| compound | space group | case | experiment | theory | remark | electron effective mass m* [m_e] |
|---|---|---|---|---|---|---|
| Mg3ZnO4 | Imm2 | +2% uniaxial strain along [100] | - | RPBE | - | 0.32 |
| CdF2 | P42/mnm | - | CdF2 (Fm-3m): electron mass 0.4 m_e | r2SCAN meta-GGA | - | 0.45 |
| YLuSi2O7 | C2 | - | - | DFT (PBE) | - | 0.51 |
| Ba3GeS4 | Pm-3m | - | - | DFT (PBEsol) | - | 0.21 |
| antiferrodistortive SrTiO3 | - | - | electron mass 1.5 m_e (single crystal, quantum oscillations) | DFT (PBEsol) | - | 0.58 |
| Hf4CoIr3Sb4 | P-43m | +3% uniaxial strain along [111], other dimensions held | - | DFT (PBEsol) | - | 1.90 |
| TiNiP2S6 | C2 | - | - | vdW-DF-cx | doubtful: the gap is so narrow that the bands may be inverted | 1.20 |
| Mo4SSe7 | Pm | - | - | rev-vdW-DF2 | doubtful | 0.62 |
| H2ZrTeO6 | R-3 | - | - | DFT (PBE) | - | 1.07 |
| SrAl2HfO6 | R32 | - | - | DFT (PBEsol) | - | 0.64 |
| AsB3O6 | C2 | +1% uniaxial strain along [001] | - | GLLB-SC | - | 1.39 |
| Pb2HfTiO6 | P4/mmm | - | - | vdW-DF2 | doubtful | 0.79 |